{"formula": "iodine", "sg": "P2/c, No. 13", "case": "ε_biax = -2% in the (001) plane", "xc": "rVV10", "remark": "without LO-TO splitting", "highest zone-center phonon [cm⁻¹]": 140, "observed": "unstrained I (Cmce): highest zone-centre phonon 189.7 cm⁻¹ (Raman spectroscopy)"}
{"formula": "Ba3SrTa2O9", "sg": "P-3m1, No. 164", "case": "ε_biax = -2% in the (0001) plane", "xc": "GGA-PBEsol", "energy relative to the unstrained cell [meV/atom]": 7.542, "mean in-plane stress, positive in tension [GPa]": -4.050}
{"formula": "RbGeO6I", "sg": "P312, No. 149", "xc": "GGA-PBEsol", "volume [Å³ per atom]": 16}
{"formula": "Pd2P", "sg": "Fm-3m", "xc": "GGA-PBEsol", "bulk modulus [GPa]": 183}
{"formula": "Zr3In", "sg": "P63/mmc", "xc": "HSE", "volume [Å³ per atom]": 22, "observed": "Zr3In (Pm-3m): volume 22.18 Å³/atom (diffraction)"}
{"formula": "chalcopyrite Ga0.5Al0.5N", "case": "ε_biax = +2.4% in the (100) plane", "xc": "MS-B86bl", "energy relative to the unstrained cell [meV/atom]": 10.14, "mean in-plane stress, positive in tension [GPa]": 5.813}
{"formula": "strontium carbide-II", "sg": "C2/c, No. 15", "xc": "HSE", "lattice constant a [Å]": 7.055, "lattice constant b [Å]": 4.463, "lattice constant c [Å]": 7.712, "density [g/cm³]": 3.199, "mean distance to the nearest neighbour [Å]": 1.751, "β of the conventional cell [°]": 107.3, "observed": "a = 7.045, b = 4.468, c = 7.684 Å (powder X-ray diffraction, on the paper's own axes); SrC2 (tetragonal, I4/mmm): density 3.2 g/cm³"}
{"formula": "YAu2Al3", "sg": "P6/mmm, No. 191", "xc": "GGA-PBEsol", "bulk modulus [GPa]": 114}
{"formula": "Ga2SeTe2", "sg": "R-3m, No. 166", "xc": "HSE03", "computed band gap [eV]": 0.0, "observed": "Ga2SeTe2 (defect zincblende, vacancies without long-range order, F-43m): band gap 1.27 eV (optical transmission and reflectance)"}
{"formula": "Sr2Au", "sg": "I4/mcm, No. 140", "xc": "GGA-PBEsol", "resistivity times mean free path, ρλ (in the basal plane) [10⁻¹⁶ Ω m²]": 19.57, "resistivity times mean free path, ρλ (along c) [10⁻¹⁶ Ω m²]": 16.87, "Poisson's ratio (Hill average)": 0.307, "longitudinal speed of sound in a polycrystal [km/s]": 2.760, "transverse speed of sound in a polycrystal [km/s]": 1.458, "elastic Debye temperature [K]": 149.4}
{"formula": "Sn2O3", "sg": "C2/m", "case": "-1% biaxial strain in the (001) plane", "xc": "rVV10", "remark": "without LO-TO splitting", "highest zone-center phonon [cm⁻¹]": 615}
{"formula": "ordered Mg0.2Cd0.4Hg0.4Se", "sg": "R3m, No. 160", "xc": "GGA-PBEsol", "shear modulus (Hill average) [GPa]": 14.62, "Young's modulus (Hill average) [GPa]": 40.01, "elastic constant C11 [GPa]": 75.92, "elastic constant C12 [GPa]": 41.57, "elastic constant C13 [GPa]": 35.61, "elastic constant C33 [GPa]": 77.36}
{"formula": "MgPb4S5", "sg": "R-3m, No. 166", "xc": "LDA", "formation energy [eV per atom]": -0.9}
{"formula": "Pb3CdSnTe5", "sg": "R3m, No. 160", "xc": "GGA-PBEsol", "remark": "doubtful: the gap is so narrow that the bands may be inverted", "electron effective mass [electron masses]": 0.12}
{"formula": "In4N2PSb", "sg": "Cm, No. 8", "xc": "GGA-PBEsol", "lowest optical phonon at the zone centre (negative if imaginary) [cm⁻¹]": 38.89}
{"formula": "Ba2NI", "sg": "R-3m, No. 166", "xc": "GLLB-SC", "electron effective mass [electron masses]": 0.55}
{"formula": "SnSiGe2", "sg": "P-4m2", "xc": "HSE", "computed band gap [eV]": 0.6}
{"formula": "CsAlSi", "sg": "P-6m2", "xc": "GGA-PBEsol", "elastic constant C44 [GPa]": 12.01, "Poisson's ratio (Hill average)": 0.231, "longitudinal speed of sound in a polycrystal [km/s]": 4.292, "transverse speed of sound in a polycrystal [km/s]": 2.540, "elastic Debye temperature [K]": 265.1}
{"formula": "Ba3SrBi2O", "sg": "Immm", "xc": "GGA-PBEsol", "remark": "doubtful: the cell and its end members may not have kept one structure", "energy of mixing from Ba4Bi2O and Sr4Bi2O in the I4/mmm structure [meV/atom]": -15.33}
{"formula": "BaIn4Bi2", "sg": "C2/m", "xc": "PET-OMAD-S (machine-learned potential)", "remark": "doubtful: it relaxed to a cell whose proportions differ from the given one's by over 8%", "bulk modulus [GPa]": 33}
{"formula": "Cs2KInBr3Cl", "sg": "Pm, No. 6", "xc": "r²SCAN", "electron effective mass [electron masses]": 0.62}
{"formula": "δ′-Ti2N", "sg": "I41/amd", "case": "+2% biaxial strain in the (001) plane, other dimensions held", "xc": "GFN1-xTB (tight binding)", "energy relative to the unstrained cell [meV/atom]": 13.19, "mean in-plane stress, positive in tension [GPa]": 7.871}
{"formula": "SrMgAg5", "sg": "I-4m2, No. 119", "case": "under uniaxial strain of +0.75% in the [001] direction", "xc": "GGA-PBEsol", "density of states within about 0.2 eV of the Fermi level [states/eV per atom]": 0.397, "energy relative to the unstrained cell [meV/atom]": 0.335, "uniaxial stress, positive in tension [GPa]": 0.729}
{"formula": "GaAl5P6", "sg": "C222", "xc": "r²SCAN", "remark": "without LO-TO splitting", "highest zone-center phonon [cm⁻¹]": 460}